Crystal	Symmetry	System	observed	Method	Remark	Result
LaYNi2Ge4	C2	-	-	DFT (r2SCAN)	-	unit-cell parameter a 4.221 angstrom; length of lattice vector b 16.76 angstrom; unit-cell edge length c 4.173 angstrom
TaPd	#123	neutral missing Ta atom, supercell size: 32 atoms, chemical potential limit: Ta-rich	-	PET-OMat-S (machine-learned potential)	-	energy of formation 2.04 eV
MgHgZnS$_3$	#44	(100) facet, thickness t = 7.9 Å	-	PBEsol+D3(BJ)+U	-	E$_{vac}$ − E$_{CBM}$ 4.28 eV
V$_5$Se$_4$	#87	-	-	DFT (r2SCAN)	-	volume 15.9 A^3/atom
purple plague (AuAl$_2$)	-	Mo replacing Au, dopant: Mo, 12.5%	-	rMS-RPBEl	-	mean density of states in a window of roughly ±0.4 eV centred on E$_F$ 0.348 states/eV per atom
MnW$_3$Fe$_2$B$_4$	#38	-	-	PBEsol+DMFT	-	computed VBM–CBM gap 0.00 eV
Au$_5$Ag$_5$Sn$_2$	#12	Pd replacing Au (next to 7 Ag, 3 Au and 2 Sn), substitution level 1/15	-	DFT (r2SCAN)	-	unit-cell parameter a 12.79 angstrom; length of lattice vector b 4.151 angstrom; unit-cell edge length c 9.310 angstrom; average distance from the impurity site to the 12 nearest atoms 2.919 angstrom; volumetric strain based on volume per atom -0.557 %
Pd$_6$Al$_5$	#71	(001) facet, thickness t = 12.9 Å	-	DFT-PBEsol	-	mean density of states in a window of roughly ±0.2 eV centred on E$_F$ 0.388 states/eV per atom
Mg$_3$Y$_3$CuSi$_2$	#189	-	-	PET-OMAD-S (machine-learned potential)	-	formation energy from the elements -0.55 eV/atom
MgCN$_2$	#62	P replacing N (site 2 of 2), substitution level 1/16	-	DFT-PBEsol	-	energy of substitution 3.43 eV
Cu$_2$HgGeSe$_2$Te$_2$	#42	(110) facet, thickness t = 8.9 Å	-	hybrid DFT (HSE06)	-	computed VBM–CBM gap 0.36 eV
Pt$_3$SeTe$_5$	#157	-	-	WC	-	mean density of states in a window of roughly ±0.4 eV centred on E$_F$ 0.372 states/eV per atom
Y4As3Te	Pmmm	I substituting for Te, 1 in 4	-	DFT-PBEsol	doubtful	energy of substitution 0.85 eV
NiAs-type ScTe	P63/mmc	Sn substituting for Sc, 1 in 24	-	r²SCAN+rVV10	-	mean density of states in a window of roughly ±0.4 eV centred on E$_F$ 0.739 states/eV per atom
VSe$_2$	#160	isolated sheet, number of layers: 2	VSe2 (P-3m1): work function = 5 eV (film, 1 layer, 300 K, synchrotron photoemission)	DFT (LDA)	-	WF 5.77 eV
RbKCuAs	#40	-	-	DFT-PBEsol	doubtful	static dielectric constant 11.9